DFT results

Nb₃Ru [Fm3̄m] by HSE06 → average DOS within approximately ±0.2 eV of the Fermi level 0.498 states/eV per atom, avg. Fermi velocity v_F 5.523 10⁵ m/s
Ni₄Pt [I4/m] by r²SCAN+rVV10 → net spin moment 0.68 μ_B/atom
CuAlTe₂ (copper aluminum telluride) [I4̄2d], -2.4% biaxial strain in the (001) plane by HSE06 → lowest zone-center optical phonon frequency (negative if imaginary) 57.59 cm-1
Cs2CaH2F2 [I4/mmm] by HSE06 → C13 9.33 GPa, C33 30.11 GPa, C44 8.60 GPa, Poisson's ratio (Hill) 0.250, aggregate compressional wave velocity V_P 3.398 km s⁻¹, isotropic aggregate V_S 1.961 km s⁻¹
CHfNTi [P6̄m2] by HSE06 → calculated bandgap 0.00 eV
Pt₂S₂SiSn [P2₁] by r2SCAN → E_form -0.71 eV per atom
wolframite-type indium niobate, at 8 GPa by HSE06 → calculated bandgap 5.06 eV
Ta3Sb [Pm-3m] by r2SCAN → average volume per atom 18.4 Å³ per atom [lab value: Ta3Sb (Pm-3n): volume 18.24 Å³/atom (diffraction)]
KRbSe [Pnma] by HSE06 → E_form -1.18 eV per atom
Au₆CaPd [I4/mmm] by r2SCAN → average volume per atom 18.0 Å³ per atom
Ag₂KPSe₄ [I4̄2m] by r2SCAN → orientationally averaged effective hole mass (harmonic average) 0.478 m0
Ag₂Cl₃Rb [Immm] by GAM → lowest zone-center optical phonon frequency (negative if imaginary) -48.14 cm-1, relative permittivity ε_r (electronic contribution, averaged over directions) 3.109, direction-averaged n(0) 1.763